Simulation summary

[DFT (LDA)] Bi2GaIn [P-4m2, tetragonal]: calculated VBM–CBM gap = 0.00 eV
[DFT-PBEsol] tetragonal Mn2As [P4/nmm], (001) surface, 19.0 Å film: calculated VBM–CBM gap = 0.00 eV
[DFT-HSE06] PtSnS2Se2 [Pm, monoclinic]: calculated VBM–CBM gap = 0.84 eV
[DFT-PBEsol] Ba2SnPbO6 [Fm-3m]: calculated VBM–CBM gap = 0.00 eV
[DFT-PBE] FeNi [C2/m, monoclinic]: calculated VBM–CBM gap = 0.00 eV
[PBE+D3(BJ)] BiSbTe3 [Cm, monoclinic]: calculated VBM–CBM gap = 0.00 eV
[DFT-PBEsol] α-MoB(110) surface, 6.6 Å thick layer: calculated VBM–CBM gap = 0.00 eV [experimental value: bulk MoB (α, I41/amd): band gap = 0 eV (metallic, no gap)]
[WC] Ba3HfTi2O9 [P-3m1]: calculated VBM–CBM gap = 2.08 eV
[LDA (VWN)] Cd3Br4Cl2 [P-1, triclinic]: calculated VBM–CBM gap = 2.56 eV
[DFT-PBE] Al3Cu(010) surface [C2/m, monoclinic], 6.9 Å thick layer: calculated VBM–CBM gap = 0.00 eV
[DFT (LDA)] MoW2Si6(001) surface [Immm, orthorhombic], 9.7 Å thick layer: calculated VBM–CBM gap = 0.00 eV
[HSE06@PBE] LaSO [Cmce, orthorhombic]: calculated VBM–CBM gap = 2.47 eV [experimental value: optical gap = 2.56 eV (the onset of absorption within the sulphur pairs, at an unstated temperature, by diffuse reflectance, on a powder)]
[HSEsol] β-ZrNCl: calculated VBM–CBM gap = 2.73 eV [experimental value: band gap = 3.0 eV]
[optB86b-vdW] WSeS [C2/m, monoclinic], atomically thin sheet, 1 layer thick: calculated VBM–CBM gap = 1.79 eV [experimental value: WSeS (P3m1): optical gap = 1.84 eV (film, 1 layer, photoluminescence band centre)]
[DFT-HSE06] Sn3S4TeSe [P3m1, trigonal]: calculated VBM–CBM gap = 0.00 eV
[SCAN] rock-salt MgSe [Fm-3m]: calculated VBM–CBM gap = 2.48 eV [experimental value: MgSe (zinc blende, F-43m): band gap = 4.05 eV (300 K)]
[HSE06+D3(BJ)] Zn2PI [R3m], sheet, 2 layers: calculated VBM–CBM gap = 1.91 eV
[DFT-PBEsol] Si3Ge2Sn(11-20) surface [P3m1, trigonal], H-capped slab of thickness 4.0 Å: calculated VBM–CBM gap = 1.97 eV
[DFT-PBE] herzenbergite (SnS), (010) face, 6.0 Å thick layer: calculated VBM–CBM gap = 0.90 eV [experimental value: bulk SnS (Pnma): band gap = 1.08 eV (300 K, optical absorption)]
[DFT-PBEsol] Bi2Fe2CuAu, (001)-cut slab, around 8 angstroms thick, outermost bismuth swapped out for antimony: calculated VBM–CBM gap = 0.00 eV
[PBE+U] TiGeO4(010) surface [Cmmm, orthorhombic], 9.6 Å thick layer: calculated VBM–CBM gap = 1.12 eV
[HSE06@PBE] rh-In2O3(0001) surface, 7.3 Å thick layer: calculated VBM–CBM gap = 3.01 eV [experimental value: bulk In2O3 (corundum type, R-3c): band gap = 3.0 eV (approximate)]
[DFT-PBEsol] RuNi [P4/mmm], (101) surface, 4.2 Å film: calculated VBM–CBM gap = 0.00 eV
[DFT-HSE06] α-GaPO4 [P3121]: calculated VBM–CBM gap = 6.70 eV [experimental value: band gap = 7.1 eV]